Computed values

According to PBEsol, GaInAu2Hf2 (space group R3m) (2 + 2 superlattice) has a volume of 21 Å³/atom. According to SevenNet-l3i5 (machine-learned potential), Ag2CsIBrCl (space group Pmmn) (2 + 2 superlattice) has a volume of 39 Å³/atom. At the PBEsol level, ZnMg3SeSTe2 (space group Pmm2) (1 + 1 superlattice) shows a volume of 27 Å³/atom. At the r2SCAN level, CoNiZr4 (space group I422) shows a volume of 18 Å³/atom. At the r2SCAN level, TiO (space group P-62m) shows a volume of 10 Å³/atom. In experiments on TiO (Fm-3m), the volume is 9.89 Å³/atom (diffraction). According to r2SCAN, CuAgCs2Te2 (space group P-6m2) has a volume of 36 Å³/atom. According to HSE06, MoVB3 (space group C2/m) (2 + 2 superlattice) has a volume of 9 Å³/atom. According to r2SCAN, Cr2As (space group Fm-3m) (remark: not the ground state; doubtful) has a volume of 17 Å³/atom. Measurements on Cr2As (P4/nmm) find a volume of 13.64 Å³/atom (diffraction). According to LDA, galena (PbS) (space group Fm-3m) has a volume of 25 Å³/atom. When it is measured, the volume is 26.06 Å³/atom (250 K, diffraction). At the HSE06 level, BaCaZn2Bi2H2 (space group Pm) (1 + 1 superlattice) shows a volume of 23 Å³/atom. At the MACE-MPA-0 (machine-learned potential) level, PbSnSb2O4ICl (space group Cm) (2 + 2 superlattice) shows a volume of 21 Å³/atom. At the r2SCAN level, WMoVSi3C6 (space group P3m1) (1 + 1 superlattice) shows a volume of 11 Å³/atom.